DFT results

coronene (C₂₄H₁₂), 1 GPa / r2SCAN+D3(BJ) / volume per atom 8.9 A^3/atom; vs observed: C24H12 (P21/c) at ambient pressure: volume = 9.85 Å³/atom (diffraction)
AsGaCl₆ (R3̄, #148) / GLLB-SC / me* 0.82 mₑ
CaLaSe₂ (P4/mmm, #123), (001) plane strained biaxially by -1.5% / PBEsol+SOC / density of states N(E) averaged over approximately EF ± 0.2 eV 0.331 states/eV per atom / mean Fermi velocity ⟨vF⟩ 7.184 10⁵ m/s / energy difference ΔE with respect to the unstrained lattice 6.899 meV/atom / average in-plane stress (σxx + σyy)/2 (tensile > 0) -2.894 GPa
Ge2Te3 (P-31m), +1% uniaxial strain along [0001] / hybrid DFT (HSE06) / density of states N(E) averaged over approximately EF ± 0.2 eV 0.304 states/eV per atom
Pd₈Cd (I4/mmm, #139) / GFN1-xTB (tight binding) (remark: without LO-TO splitting) / highest phonon wavenumber at q = 0 (without LO–TO splitting) 163 cm^-1
WNi7 (Fm-3m), +2.4% uniaxial strain along [111] / hybrid DFT (HSE06) (remark: doubtful) / max. atomic spin moment ms 1.049 μB
3R-MoS₂ / rev-vdW-DF2 / directional harmonic mean hole mass ⟨1/mh*⟩⁻¹ 0.751 mₑ; vs observed: MoS2 (2H, P63/mmc): hole mass = 0.8 m_e (in the basal plane, 20 K, ARPES)
Mn₃NbFe₂ (P4/mmm, #123) / r2SCAN+SOC / net magnetic moment μ 2.32 μB per atom
Cd₄SSe₂Te (P4̄m2, #115), uniaxially strained by +1% along [001] / hybrid DFT (HSE06) / calculated minimum vertical band gap 1.321 eV / energy difference ΔE with respect to the unstrained lattice 0.186 meV/atom / uniaxial stress (+ tensile, − compressive) 0.260 GPa
LuLiO2 (P63/mmc) / MACE-MPA-0 (machine-learned potential) / C44 1.55 GPa / Poisson's ratio (Voigt–Reuss–Hill average) 0.389
ZrTeF₂ (Pmmn, #59) / B1WC / E_onset (α = 10 μm⁻¹) 2.441 eV / power reflection coefficient at 589 nm 32.41 % / refractive index at 589 nm 3.637 / imaginary refractive index (589 nm) 0.152 / refractive index at 193 nm 1.363 / imaginary refractive index (193 nm) 1.597
Mg2ZnSe2Te (I-4m2) / SevenNet-0 (machine-learned potential) / wavenumber of the lowest-lying optical phonon at the Brillouin zone centre (negative if imaginary) 58.63 cm^-1